DFT results

At the r2SCAN+rVV10 level, CsSrSmCl6 (space group No. 163) shows a minimum samarium–chlorine bond distance d_min of 2.71 Å, a minimum strontium–chlorine bond distance d_min of 2.88 Å and a minimum cesium–chlorine bond distance d_min of 3.44 Å.
At the r²SCAN level, K3TlP2O7 (space group No. 20) shows a P 3p orbital occupancy per atom of 1.1, a band center ε_3p − E_VBM of occupied P states of -5.06 eV, an O 2p orbital occupancy per atom of 5.1 and a band center ε_2p − E_VBM of occupied O states of -2.73 eV.
At the r²SCAN level, wolframite-type MgMoO4 shows a mean Mg Bader volume of 4.8 Å^3, a mean Mo Bader volume of 8.6 Å^3 and a mean O Bader volume of 13.0 Å^3.
According to HSE, Rb2AmTa2O7 (space group No. 139) has a calculated bandgap energy of 0.15 eV.
According to r2SCAN+rVV10, La6Sb3AsP2 (space group No. 12) has an elastic constant C46 of -10.0 GPa.
Experimentally, BaMnSnSe4 (Fdd2) has a volume of 30.43 Å³/atom (298 K, diffraction). According to r2SCAN+rVV10, BaMnSnSe4 (space group No. 43) has a cell volume per atom of 30.4 A^3/atom.
According to r2SCAN+rVV10, GdPSe3S (space group No. 2) has a V_zz at the S nucleus of 17.0 ×10²¹ V/m², an EFG asymmetry (S) of 0.09, an abs(C_Q) for S of 28.6 MHz and a highest zero-field quadrupole resonance frequency of the S nuclei of 14.3 MHz.
According to r2SCAN+U, Ba3CePu2O9 (space group No. 164) has a magnetic moment of 0.00 μB/atom.